Calculated properties

* Al2AsSb in P-4m2: DFT (LDA) lowest optical-branch frequency at the BZ center (negative for an imaginary mode) 59.28 cm^-1
* AuHf2 in I4/mmm, +1.5% biaxial strain in the (001) plane: PET-OMat-S (machine-learned potential) energy relative to the unstrained structure 3.513 meV per atom, average in-plane normal stress (+ tensile, − compressive) 1.736 GPa
* rock salt calcium sulfide: DFT (PBE) lattice parameter a 5.707 Å, volumetric mass density 2.577 g cm⁻³, average nearest-neighbour interatomic distance 2.854 Å, minimum first-shell distance around Ca 2.854 Å, first-shell Ca bond distance (max.) 2.854 Å; vs experiment: a = 5.69 Å (powder, X-ray diffraction), density = 2.58 g/cm³ (oldhamite, 298 K)
* Sn2Pb3S2Se3 in R3m: DFT (PBE) polycrystalline transverse sound velocity 1.486 km/s, Debye characteristic temperature from elastic data 162.5 K
* CoRu3AgCd3 in P4mm: PET-OMat-S (machine-learned potential) formation energy per atom 0.34 eV per atom
* Zn6SeSTe4 in P3: DFT (PBE) atomic volume 27.1 Å^3/atom
* Al2Ga3InN6 in Cm: DFT (r2SCAN) computed bandgap energy 2.08 eV
* RbFeVF6 in Imma: PBE+U magnetization M 0.00 μB per atom
* hexagonal gallium phosphide: WC average electron effective mass 0.17 mₑ; vs experiment: GaP (F-43m): electron mass = 0.25 m_e (n-type, cyclotron mass, B along [100], pulsed-field cyclotron resonance)
* AlIn2N3 in Immm, on the lattice of Sc2AlN3: optB88-vdW hole eff. mass (directional harmonic avg.) 0.545 mₑ
* TaSi5C3Ge3 in Cm: SevenNet-0 (machine-learned potential) Hill-averaged shear modulus G_H 35.21 GPa, Young's modulus E in the Hill approximation 95.42 GPa, polycrystalline Poisson's ratio ν (Hill average) 0.355, polycrystalline P-wave velocity 5.468 km/s, polycrystalline transverse sound velocity 2.591 km/s, Debye characteristic temperature from elastic data 350.5 K
* Mo (molybdenum): optB88-vdW DOS within ~0.2 eV of E_F 0.650 states/eV per atom, average band velocity magnitude at E_F 7.720 10⁵ m/s, Hill-averaged shear modulus G_H 113.2 GPa, Young's modulus E in the Hill approximation 296.5 GPa, c11 454.0 GPa, c12 162.6 GPa; vs experiment: shear modulus = 116 GPa (bcc), Young's modulus = 330 GPa (bcc, 293 K), C11 = 463.7 GPa (single crystal, 273 K), C12 = 173 GPa (bcc)
* S (sulfur) in P3_221: DFT (PBEsol) Hill-averaged shear modulus G_H 8.48 GPa, Young's modulus E in the Hill approximation 21.66 GPa, c11 13.97 GPa, c12 5.79 GPa, c13 10.96 GPa; vs experiment: S (Fddd): Young's modulus = 19.5 GPa; S (orthorhombic, Fddd): shear modulus = 5.3 GPa (single crystal, 298 K, isotropic average)
* ilmenite zinc metastannate: DFT (PBE) computed direct band gap 1.143 eV; vs experiment: band gap = 3.7 eV (powder, optical absorption)
* Au2Bi in P63/mmc: DFT (PBEsol) DOS within ~0.2 eV of E_F 0.362 states/eV per atom
* AlMgB2C2 in Pmm2: PET-OMat-S (machine-learned potential) lowest optical-branch frequency at the BZ center (negative for an imaginary mode) -82.37 cm^-1
* Na3PS4 (sodium thiophosphate) in P-42_1c: DFT (LDA) (remark: without LO-TO splitting) highest Γ-point phonon frequency 551 cm^-1; vs experiment: highest zone-centre phonon = 570 cm⁻¹ (powder, 100 K, Raman)
* ZrTa2HfN4 in Cmmm, at 3 GPa: DFT (PBE) DOS within ~0.2 eV of E_F 0.382 states/eV per atom
* ZnNaAs in P4/nmm: SevenNet-0 (machine-learned potential) atomic volume 20.7 Å^3/atom
* ordered Sn0.25Si0.75O2 in R3m: HSE06@PBE computed bandgap energy 5.23 eV
* Bi2Sn6AuPd in C2, on the lattice of NiAuSn6Bi2: r²SCAN+rVV10 DOS within ~0.2 eV of E_F 0.393 states/eV per atom
* ZrGeTe4 in Cmc2_1: rev-vdW-DF2 volumetric mass density 6.311 g cm⁻³, average nearest-neighbour interatomic distance 2.761 Å, lattice parameter a 4.004 Å, b lattice parameter 16.03 Å, unit cell dimension c 11.05 Å, ⟨d⟩ from the Zr site to its 8 NNs 2.980 Å; vs experiment: a = 3.979, b = 15.93, c = 10.996 Å (150 K, diffraction, on the paper's own axes)
* BeGeP2 in R3m: DFT (LDA) formation energy per atom -0.22 eV per atom
* ordered Cd0.4Hg0.4Zn0.2Se in Imm2: DFT (PBEsol) volumetric mass density 6.627 g cm⁻³, average nearest-neighbour interatomic distance 2.587 Å, lattice parameter a 4.243 Å, b lattice parameter 4.246 Å, unit cell dimension c 30.21 Å, ⟨d⟩ from the Se site to its 4 NNs 2.607 Å